First-principles data

Crystal & Space group & Theory & Mean atomic volume [Å³ per atom] & observed \\
\hline
Mo2N & R-3m & GGA-PBEsol & 11.8 & Mo2N (I41/amd): volume 11.76 Å³/atom (diffraction) \\
lautite (AsCuS) & - & GGA-PBE & 20.0 & volume 19.35 Å³/atom (298 K, diffraction) \\